RaVSi2O7 in I4/mmm by r2SCAN+U -> occupation n_3d per V atom 3.1, vanadium 3d band centre (filled states only, valence band top at zero) -3.63 eV, occupation n_3p per Si atom 0.9, silicon 3p band centre (filled states only, valence band top at zero) -6.43 eV, occupation n_2p per O atom 5.1, oxygen 2p band centre (filled states only, valence band top at zero) -4.38 eV
WCoPt in Imm2 by r2SCAN meta-GGA -> DOS at the Fermi level 0.54 per eV per atom
Y2Cu3In5 in Ibam by r2SCAN meta-GGA -> EFG Vzz (Y) 3.45 ×10²¹ V/m², (Vxx − Vyy)/Vzz at the Y site 0.17
orthorhombic NiPd8Al2 in Immm, no. 71 by r2SCAN meta-GGA -> (ρλ)_max (worst transport axis) 20.4 ×10⁻¹⁶ Ω m²
orthorhombic BaRh2Al5 in Immm, no. 71 by r2SCAN meta-GGA -> C_abs/V of a small sphere in water (400–700 nm) 27 μm²/μm³, C_abs/V of a small sphere in water (700–1350 nm) 5.6 μm²/μm³
CaGe4O9 in C2 by HSE06 hybrid DFT -> calculated direct gap Eg^dir 5.17 eV, calculated band gap with SOC 5.17 eV
monoclinic CuMnIrO6 in C2/c, no. 15 by r2SCAN+U -> B0 145 GPa
tetragonal Ta4Ru5Ga in P4/mmm, no. 123 by r2SCAN meta-GGA -> volume per atom 15.3 A^3/atom
La2Ir4ZnSb3 in P-4m2 by r2SCAN meta-GGA -> DOS at the Fermi level 0.42 per eV per atom
Ag3SbS3 in P21/c by r2SCAN meta-GGA -> calculated bandgap energy 1.73 eV [lab value: Ag3SbS3 (R3c): band gap 1.91 eV (single crystal, 300 K, optical absorption edge)]
monoclinic ordered VTe1.5Se0.5 in Pm, no. 6 by HSE06 hybrid DFT -> calculated bandgap energy 0.00 eV
Rh6ZnAl5 in Cmmm by r2SCAN meta-GGA -> E_f -1.09 eV per atom